Relaxed structures from a DFT study of SnO2 (P42/mnm) with Se on 4.17% of the Sn sites (1.1×10²¹ cm⁻³); periodic array of neutral dopants, at the undoped r2SCAN lattice

They can include metastable forms, forms that only their symmetry keeps from distorting, and reference structures, such as a clean host or a free molecule. Many lattices were held, and may come from another functional.

A doped cell (48 O, 1 Se and 23 Sn atoms), relaxed in r2SCAN on the undoped crystal's lattice:
72
Lattice="0 9.5187 0 -9.5187 0 0 4.7593 4.7593 9.6027" pbc="T T T"
O -5.684 0.92 1.599
O -0.913 0.911 1.584
Sn -7.142 2.373 1.599
Sn -2.376 2.376 1.595
O -8.595 3.831 1.599
O -3.832 3.833 1.598
O -5.681 5.684 1.598
O -0.92 5.685 1.599
Sn -7.138 7.138 1.595
Sn -2.372 7.142 1.601
O -8.606 8.602 1.581
O -3.83 8.594 1.599
O -6.214 3.302 3.197
O -1.448 3.297 3.198
Sn -4.757 4.758 3.198
Sn 0.002 4.758 3.199
O -3.3 6.214 3.198
O 1.453 6.219 3.197
O -6.22 8.068 3.197
O -1.452 8.063 3.202
Sn -4.757 9.517 3.199
Sn 0.001 9.519 3.198
O -3.296 10.968 3.198
O 1.456 10.971 3.201
Sn -7.137 2.378 4.799
Sn -2.378 2.379 4.8
O -3.834 3.833 4.8
O 0.926 3.833 4.8
O -5.682 5.684 4.798
O -0.922 5.682 4.8
Sn -7.138 7.138 4.8
Sn -2.378 7.137 4.8
O -3.834 8.592 4.8
O 0.926 8.593 4.799
O -5.681 10.442 4.8
O -0.923 10.442 4.801
O -6.212 3.304 6.398
O -1.46 3.308 6.404
Sn -4.759 4.758 6.401
Sn 0.001 4.758 6.401
O -3.303 6.211 6.399
O 1.462 6.209 6.402
O -6.209 8.057 6.403
O -1.455 8.061 6.402
Sn -4.758 9.517 6.401
Sn 0.002 9.516 6.401
O -3.307 10.978 6.403
O 1.458 10.973 6.401
O -0.924 5.68 8.001
O 3.846 5.67 8.016
Sn -2.383 7.132 8.001
Sn 2.383 7.135 8.005
O -3.836 8.59 8.001
O 0.928 8.592 8.002
O -0.921 10.442 8.002
O 3.84 10.445 8.002
Sn -2.379 11.896 8.006
Sn 2.387 11.902 7.999
O -3.847 13.361 8.019
O 0.929 13.354 8.002
Sn 0.002 4.758 9.601
O -3.317 6.196 9.601
O 1.453 6.215 9.602
O -1.458 8.058 9.601
O 3.303 8.066 9.601
Sn -4.757 9.516 9.601
Sn 0.003 9.517 9.601
O -3.299 10.967 9.602
O 1.464 10.978 9.601
O -1.45 12.819 9.601
O 3.325 12.84 9.601
Se -4.759 14.272 9.601

A doped cell at another concentration (32 O, 1 Se and 15 Sn atoms), relaxed in r2SCAN on the undoped crystal's lattice:
48
Lattice="4.7593 4.7593 6.4018 -4.7593 4.7593 -6.4018 -4.7593 -4.7593 6.4018" pbc="T T T"
O -3.845 3.859 -4.832
O -6.211 3.305 -3.202
O -3.301 6.213 -3.197
Sn -7.144 2.373 -1.607
Sn -2.378 2.38 -1.603
O -3.838 3.832 -1.603
Sn -2.371 7.146 -1.599
Se -9.504 0.012 0.009
O -8.083 1.43 0.002
O -3.306 1.459 -0.004
O -1.46 3.312 -0.004
O -1.44 8.075 0.001
O -3.832 -0.921 1.6
O -5.686 0.924 1.596
O -0.905 0.921 1.584
Sn -2.379 2.381 1.593
O -3.838 3.833 1.599
O 0.922 3.83 1.598
O -0.921 5.685 1.598
Sn -2.373 7.144 1.595
O -6.225 -1.445 3.193
Sn -4.759 0.001 3.198
Sn 0 0.003 3.201
O -3.3 1.455 3.197
O -6.213 3.305 3.198
O -1.455 3.302 3.197
Sn 0 4.76 3.198
O -3.3 6.215 3.192
O 1.447 6.226 3.193
O -3.841 -0.933 4.799
O -5.677 0.928 4.799
O -0.928 0.924 4.8
Sn -2.381 2.383 4.802
O 0.929 3.841 4.797
O -3.837 3.852 4.814
O -0.93 5.679 4.801
O -1.466 -1.463 6.399
Sn -4.759 0 6.4
Sn -0.003 -0.001 6.4
O -3.301 1.451 6.399
O 1.457 1.457 6.399
O -1.448 3.301 6.399
Sn 0.003 4.76 6.4
Sn -2.383 -2.384 8.006
O -0.927 0.924 8
Sn -2.379 2.382 7.993
Sn 0 0.003 9.603
O -0.912 0.93 11.202
